Computed values

With r²SCAN+D4, we obtain for HgNbO3 (C2/m) an E_form of -2.15 eV/atom.

Calculations on PuCo3B2 (P6/mmm) with DFT (r2SCAN) (remark: the magnetic order is undecided) yield a net magnetization of 0.00 μB per atom.

With DFT (r2SCAN), we obtain for CsAgHg3O4 (P-42m, no. 111) a net magnetization of 0.00 μB per atom.

Calculations on ZnZrN2 (P63/mmc, no. 194) with DFT (r2SCAN) yield a net magnetization of 0.00 μB per atom.

Experiment gives MnRhAs (P-62m) an ordered moment of 3.55 μB (for Mn, roughly, at 6 K, by neutron diffraction). With DFT (r2SCAN), we obtain for MnRhAs (P4/nmm, no. 129) a highest magnetic moment on any atom of 3.80 μ_B, a μ_0M of 0.90 T, an abs(P(E_F)) of 1 % and an energy of the lowest non-ferromagnetic order relative to the ferromagnetic state of 21.6 meV per magnetic atom.

Calculations on cubic Mg2Ge with r²SCAN with independent particles and G0W0's gap (remark: on G0W0's gap) yield a theoretical maximum solar cell efficiency for a film 500 nm thick of 5.8 % and an α at λ = 1064 nm of 0.00 per μm.

With hybrid DFT (HSE06), we obtain for Ba2FeNbO6 (P4/mmm) a calculated energy gap of 3.09 eV.

With r²SCAN+rVV10 with independent particles and HSE06's gap, we obtain for SnSbTe2Cl (R3m, no. 160) a high-frequency dielectric constant ε_∞ in the independent-particle approximation of 17.90, a polarization-dependent absorption edge shift of 0.00 eV and an α at λ = 589 nm of 47.45 per μm.

Calculations on LuOI (P4/ncc) with r²SCAN+rVV10 yield an E_form of -2.94 eV/atom.

Calculations on RbCo2As2 (I4/mmm, no. 139) with DFT (r2SCAN) yield an E_form of -0.36 eV/atom.

Calculations on Nd3NbO7 (Cmc21, no. 36) with DFT (r2SCAN) yield an E_form of -3.52 eV/atom.

Calculations on In3Te4I (Cm, no. 8) with r²SCAN+rVV10 yield a conduction-band density of states effective mass of 0.27 m_0, a lightest principal electron mass of 0.17 m_0, a maximum directional electron effective mass of 0.40 m_0, a vertical energy gap from the conduction band edge to the next band up of 1.09 eV, a valence-band DOS effective mass of 1.79 m_0 and a smallest principal effective mass of holes of 0.30 m_0.

Calculations on Ag3AsI6 (C2/m) with hybrid DFT (HSE06) yield a calculated energy gap of 1.77 eV.

When LuAlB4 (Cmmm) is measured, the volume is 9.88 Å³/atom (298 K, diffraction). Calculations on beta-LuAlB4 with DFT (r2SCAN) yield a mean atomic volume of 9.8 Å³/atom.

Measurements on NdNbO4 (C2/c) find a volume of 13.14 Å³/atom (diffraction). With PBEsol, at 300 K with vibrations, we obtain for monoclinic NdNbO4 a PBEsol volume at room temperature including vibrational effects of 13.28 Å³/atom.

With hybrid DFT (HSE06), we obtain for KZn2F5 (Cmmm) a calculated lowest direct bandgap of 7.41 eV.

With DFT (r2SCAN), we obtain for InHfF7 (Cmcm, no. 63) a mean atomic volume of 16.1 Å³/atom.

With r²SCAN+rVV10, we obtain for InBF4 (P4/nmm, no. 129) a net magnetization of 0.00 μB per atom.

With r²SCAN+rVV10, we obtain for BaHgGeS4 (Ama2, no. 40) a calculated energy gap of 2.27 eV.

With phonons alone in r²SCAN, at 300 K, we obtain for MgAuSb (F-43m, no. 216) an electron MFP at room temperature from r²SCAN of 22.5 nm.

With r²SCAN+rVV10, we obtain for LiCu5Be(BF4)F12 (P-1, no. 2) a K_0 of 62 GPa.

With DFT (r2SCAN), we obtain for CdZnGe2O6 (C2/c, no. 15) a hole effective mass in the heaviest direction of 7.59 m_0, a splitting between the top two valence bands at the VBM of 0.15 eV, a minimum energy separation to the next conduction band for states near the CBM of 3.15 eV, a minimum energy spacing between the highest and second-highest valence bands near the band edge of 0.00 eV, a splitting between the spin-up and spin-down conduction band minima of 0.00 eV and an absolute VBM offset between spin channels of 0.00 eV.

With rev-vdW-DF2, we obtain for CsBrF (P4/mmm, no. 123) a net magnetization of 0.00 μB per atom.

Calculations on CuSnTaS5 (P21/m) with DFT (r2SCAN) yield a mean atomic volume of 22.1 Å³/atom.